DFT results

According to DFT (PBE), CaGa₂As₂ [R-3m] has a cell volume per atom of 24 Å³/atom. According to BLYP, L12 TaCo₃ (under biaxial strain of -0.75% in the (110) plane) has a cell volume per atom of 12 Å³/atom. Experimentally, unstrained TaCo3 (Pm-3m) has a volume of 12.36 Å³/atom (diffraction). According to MACE-MPA-0 (machine-learned potential), MnFe₂Ni₉ [P4/mmm] (under biaxial strain of +1% in the (001) plane) has a cell volume per atom of 11 Å³/atom. At the DFT (PBEsol) level, HfTiN [Cmmm] (+2.4% uniaxial strain along [010], other dimensions held) shows a ⟨dNN⟩ of 2.134 angstrom, a minimum first-shell distance around Ti of 2.082 angstrom and a first-shell Ti bond distance (max.) of 2.100 angstrom. At the PET-OMat-S (machine-learned potential) level, In4Ga3As3Sb4 [Cm] shows an elastic Debye temperature θD of 227.3 K. According to LAK, CoNiGeSi [Pmm2] (under biaxial strain of -2% in the (100) plane) has an avg. Fermi velocity vF of 3.085 10⁵ m/s. According to r2SCAN meta-GGA, rutile (titania) has a cell volume per atom of 10 Å³/atom. Measurements on it find a volume of 10.39 Å³/atom (300 K, diffraction). At the SevenNet-l3i5 (machine-learned potential) level, PtNiCu₂ [R3m] shows a cell volume per atom of 13 Å³/atom. At the DFT-LDA level, WSTe [P-6m2] (under biaxial strain of -1.2% in the (0001) plane) shows a cell volume per atom of 20 Å³/atom. At the DFT (PBEsol) level, ZrTiN [Pmn2₁] shows a cell volume per atom of 14 Å³/atom. According to PET-OMat-S+D3(BJ) (machine-learned potential), Cs₄I₃Br [Im-3m] (at a pressure of 6 GPa) has a cell volume per atom of 36 Å³/atom. At the r2SCANh level, GaAl4As5 [R3m] shows a calculated minimum direct band gap of 2.247 eV. According to DFT (PBE), SiGe [R-3m] has a softest optical mode frequency at q = 0 (negative if unstable) of 84.52 cm-1. At the r2SCAN meta-GGA level, an isolated sheet of WS₂ (tungsten disulphide) (both in-plane lattice constants changed by +2%) (remark: without LO-TO splitting) shows a highest phonon wavenumber at q = 0 (without LO–TO splitting) of 425 cm-1. According to SCAN, Sr₂CuSbO₆ [Fm-3m] (remark: doubtful: it includes the strain energy of another functional's geometry) has a formation energy per atom of -2.1 eV atom⁻¹. At the DFT-LDA level, In₃BN₄ [P3m1] (remark: doubtful: the gap is so narrow that the bands may be crossed or inverted) shows a calculated bandgap of 0.1 eV.